DFT results

LDA run on AuKRbAs (Ama2, no. 40), (110) surface, 12.1 Å slab (remark: doubtful: it includes the strain energy of another functional's geometry) finished: E_surf = 0.60 J m⁻²
rev-vdW-DF2 run on Ta3HfC2As2 (P3m1, no. 156), (11-20) surface, 8.3 Å slab finished: average DOS within approximately ±0.2 eV of the Fermi level = 0.477 states/eV per atom
HISS run on CaSnO3 (R-3) finished: computed largest gap near E_F = 5.997 eV, computed occupied-unoccupied gap = 5.997 eV; vs experiment: band gap 4.4 eV (powder, optical absorption)
HSE06 run on W2V2S5Te3 (P3m1) finished: average DOS within approximately ±0.4 eV of the Fermi level = 0.171 states/eV per atom, spin polarization ratio near the Fermi energy = 19.92 %, maximum local spin moment = 1.293 μB
HSE06 run on Y5Se5S2 (C2/m, no. 12), P_S center, substitution level 1/6 finished: average DOS within approximately ±0.4 eV of the Fermi level = 0.116 states/eV per atom
vdW-DF run on GaIr2YSi (P4/nmm, no. 129) finished: average DOS within approximately ±0.4 eV of the Fermi level = 0.513 states/eV per atom
rev-vdW-DF2 run on Al3Fe2Mn (P4/mmm, no. 123) (remark: doubtful: it includes the strain energy of another functional's geometry) finished: ΔH_f = -0.33 eV/atom
TASK run on ordered Cd0.8Hg0.2S (Imm2, no. 44), (010) surface, 10.3 Å slab finished: VBM depth below vacuum = 6.05 eV